{"compound": "tetragonal Li6SiWTe8", "space_group": "P-42m", "method": "PBE", "volume [Å³/atom]": 36.6}
{"compound": "trigonal Ga4N3Sb", "space_group": "P3m1", "system": "P = 0.5 GPa", "method": "r2SCAN+rVV10", "volume [Å³/atom]": 15.1}
{"compound": "hexagonal AlBP2", "space_group": "P-6m2", "method": "PBE+D3(BJ)", "volume [Å³/atom]": 19.4}
{"compound": "KYTi2O6", "space_group": "Amm2", "method": "SevenNet-0 (machine-learned potential)", "volume [Å³/atom]": 12.1}
{"compound": "TaWSSe3", "space_group": "P3m1", "system": "+1.5% biaxial strain in the (0001) plane", "method": "PBE+D3(BJ)", "volume [Å³/atom]": 20.4}
{"compound": "rhombohedral CuAg7O4 (copper silver oxide)", "space_group": "R-3m", "system": "+1% equibiaxial strain in (10-10)", "method": "BLYP+D3(BJ)", "volume [Å³/atom]": 17.5}
{"compound": "cubic Cs2LiBiBr6 (cesium lithium bismuth bromide)", "space_group": "Fm-3m", "system": "-0.5% uniaxial deformation along [111]", "method": "PBE+D3", "volume [Å³/atom]": 35.4}
{"compound": "cubic Ni", "space_group": "Im-3m", "method": "revPBE", "volume [Å³/atom]": 11.2, "experiment": "Ni (Fm-3m): volume = 10.94 Å³/atom (diffraction)"}
{"compound": "trigonal Si2GeSn", "space_group": "P3m1", "method": "PBEsol", "volume [Å³/atom]": 23.7}
{"compound": "trigonal ScInAlN3 (scandium indium aluminum nitride)", "space_group": "P3m1", "system": "-2.25% equibiaxial strain in (10-10)", "method": "MACE-MPA-0 (machine-learned potential)", "volume [Å³/atom]": 10.7}
{"compound": "Mg4Zn4S5Se3", "space_group": "R3m", "method": "PET-OMat-S (machine-learned potential)", "volume [Å³/atom]": 23.0}
{"compound": "cubic K2PbCuCl6 (potassium lead copper chloride)", "space_group": "Fm-3m", "system": "P = 1.5 GPa", "method": "MACE-MPA-0 (machine-learned potential)", "volume [Å³/atom]": 27.4}
{"compound": "PtNiSi3", "space_group": "P3m1", "method": "PBEsol", "volume [Å³/atom]": 14.2}
{"compound": "trigonal AlB5N5P", "space_group": "P3m1", "method": "r2SCAN+D3(BJ)", "volume [Å³/atom]": 9.2}
{"compound": "orthorhombic Fe3Co intermetallic", "space_group": "Cmmm", "system": "+0.75% uniaxial deformation along [001]", "method": "LDA", "volume [Å³/atom]": 10.5}
{"compound": "orthorhombic ZrSi (zirconium silicide)", "space_group": "Cmmm", "method": "LDA", "volume [Å³/atom]": 17.1, "experiment": "ZrSi (Cmcm): volume = 17.49 Å³/atom (diffraction)"}
{"compound": "orthorhombic HfTiSi2 (hafnium titanium silicide)", "space_group": "Cmmm", "method": "PET-OMAD-S (machine-learned potential)", "volume [Å³/atom]": 15.7}
{"compound": "Ta2CrC3", "space_group": "Immm", "method": "PBEsol", "volume [Å³/atom]": 10.3}
{"compound": "orthorhombic CoPt2Ni intermetallic", "space_group": "Pmmm", "system": "-4.5% equibiaxial strain in (001)", "method": "PBEsol", "volume [Å³/atom]": 12.3}
{"compound": "hexagonal Ti2Ga intermetallic", "space_group": "P63/mmc", "system": "P = 7.5 GPa", "method": "PBEsol", "volume [Å³/atom]": 14.8, "experiment": "Ti2Ga (P63/mmc) at ambient pressure: volume = 16.15 Å³/atom (diffraction)"}
{"compound": "PdAu", "space_group": "R-3m", "system": "-1% biaxial strain in the (10-10) plane", "method": "PBE", "volume [Å³/atom]": 16.6}
{"compound": "rhombohedral CaMnS2 (calcium manganese sulfide)", "space_group": "R3m", "method": "PBEsol", "remark": "not the ground state", "volume [Å³/atom]": 25.2}
{"compound": "Zr2NbCN2", "space_group": "Cm", "system": "Cm order with 44% unlike pairs", "method": "PBEsol", "volume [Å³/atom]": 12.5}
{"compound": "CdZnSe2", "space_group": "P3m1", "method": "PET-OMat-S (machine-learned potential)", "volume [Å³/atom]": 26.7}
{"compound": "monoclinic SnSiO4", "space_group": "P21/c", "system": "+2.4% equibiaxial strain in (001)", "method": "r²SCAN", "volume [Å³/atom]": 10.1}
{"compound": "EuMnCoAs2", "space_group": "I-4m2", "system": "+2.4% uniaxial strain along [110]", "method": "SevenNet-0 (machine-learned potential)", "volume [Å³/atom]": 17.9}
{"compound": "rhombohedral SrCaO2 (strontium calcium oxide)", "space_group": "R-3m", "system": "+2.4% uniaxial deformation along [0001]", "method": "MACE-MPA-0 (machine-learned potential)", "volume [Å³/atom]": 16.0}
{"compound": "AgAuF4", "space_group": "I4/mcm", "method": "PBE", "volume [Å³/atom]": 15.9, "experiment": "volume = 15.12 Å³/atom (diffraction)"}
{"compound": "hexagonal MoP (molybdenum phosphide)", "space_group": "P-6m2", "system": "-2.4% uniaxial deformation along [0001]", "method": "r²SCAN", "volume [Å³/atom]": 14.3, "experiment": "unstrained MoP (P-6m2): volume = 14.35 Å³/atom (diffraction)"}
{"compound": "orthorhombic TiSiO4", "space_group": "Imm2", "method": "TPSS", "volume [Å³/atom]": 21.5}
{"compound": "Mg3Zn3SSe5", "space_group": "Cm", "system": "+0.75% biaxial strain in the (001) plane", "method": "PET-OMAD-S (machine-learned potential)", "volume [Å³/atom]": 23.8}
{"compound": "cubic EuTiO3", "system": "P = 12 GPa", "method": "PET-OMat-S (machine-learned potential)", "volume [Å³/atom]": 11.5, "experiment": "EuTiO3 (Pm-3m) at ambient pressure: volume = 11.91 Å³/atom (diffraction)"}